SrLaGa4 (I-4m2) by r2SCAN → DOS near E_F (about ±0.2 eV) 0.669 states/eV per atom, Drude ħω_p (rms average over x, y and z) 3.426 eV, Drude ħω_p (ab-plane component) 3.597 eV, Drude ħω_p (c-axis component) 3.054 eV, bulk resistivity × MFP, directional mean 18.73 10⁻¹⁶ Ω m², ρλ perpendicular to the c-axis 16.31 10⁻¹⁶ Ω m²
Cu6Ge2S (P-62m, #189) by HSE06 → DOS near E_F (about ±0.2 eV) 0.202 states/eV per atom
IrPd (P-6m2, #187) by PET-OMAD-S (machine-learned potential) → bulk modulus K 284 GPa
HgZnSTe (I2_12_12_1, #24), uniaxially strained by -0.75% along [001] by LDA → strain energy per atom 0.171 meV per atom, uniaxial stress (+ tensile, − compressive) -0.264 GPa
HfMoP (P-62m, #189) by PBEsol+DMFT → maximum dynamically screened moment of a d shell in the paramagnetic state 0.089 μB, maximum short-time (τ = 0) d-shell moment 1.701 μB, ratio of the quasiparticle effective mass to the band mass 1.080
Sc3PdC (I4/mcm) by r2SCAN → formation energy from the elements -0.7 eV per atom
Rh2In3 (P-3m1, #164), at 8 GPa by PBEsol → lowest q = 0 optical phonon frequency ν_opt (minus sign if imaginary) 113.9 cm^-1
AlSbSiS (P3m1, #156) by optB86b-vdW → mean atomic volume 26 Å3/atom
B4NP2As (Pmm2) by vdW-DF2 → direction-averaged hole mass m_h (harmonic mean) 0.336 m_e
MoTi2Al (Fm-3m, #225) by MS2 → DOS near E_F (about ±0.2 eV) 0.672 states/eV per atom, mean magnitude of the group velocity on the Fermi surface 3.171 10⁵ m/s
InNbO4 (P2/c), +4.5% shear strain between [100] and [010] by HSE06 → lowest q = 0 optical phonon frequency ν_opt (minus sign if imaginary) 114.5 cm^-1
PbMgC2O6 (R-3, #148) by PBEsol (remark: doubtful) → direction-averaged hole mass m_h (harmonic mean) 2.586 m_e
Na2ZrF6 (P-62m, #189) by HSE03 → calculated electronic band gap 8.7 eV
Cs2KRbPt2C4 (Cm) by SCAN0 → calculated electronic band gap 2.6 eV
GaAl2N3 (Immm, #71), at 2 GPa by DSH → calculated electronic band gap 4.8 eV [measured: GaAl2N3 (alloy, P63mc): band gap 4.87 eV (film, optical transmittance and reflectance)]
ZnCd2HgS3Se (Pm, #6) by AM05 → mean atomic volume 24 Å3/atom